Calculated properties

In<sub>4</sub>Se<sub>5</sub>S<sub>3</sub> (Cm), ordering with Cm symmetry, 44% of pairs unlike
functional: rVV10
average volume per atom: 25.7 Å^3/atom

lacunar spinel GaNb<sub>4</sub>S<sub>8</sub>
functional: PBEsol+DMFT
largest screened d-shell local moment in the paramagnetic phase: 0.179 μ_B
maximum equal-time d-shell moment: 1.675 μ_B
quasiparticle mass enhancement: 1.161

Ag<sub>3</sub>PS<sub>4</sub> (I-42m), (001) in-plane biaxial strain of -2%
functional: HSE06 hybrid DFT
calculated electronic band gap: 2.22 eV
observed: unstrained Ag3PS4 (Pmn21): band gap 2.43 eV (powder, diffuse reflectance)

AlIn<sub>8</sub> (I4/mmm)
functional: mBEEF
remark: doubtful
electronic density of states near the Fermi level (within about 0.2 eV): 0.475 states/eV per atom

monoclinic BiBa<sub>2</sub>SbO<sub>6</sub>
functional: LAK
remark: doubtful
conduction-band effective mass: 0.36 m_e

C<sub>7</sub>H<sub>3</sub>F<sub>2</sub>As (P2<sub>1</sub>/m)
functional: HSE12s
calculated smallest direct gap: 3.259 eV

Sc4BiTe2Se (I4/mmm)
functional: SOGGA
ΔE<sub>f</sub>: -1.14 eV/atom

Sn<sub>2</sub>Rh (Fm-3m)
functional: rSCAN
ΔE<sub>f</sub>: -0.39 eV/atom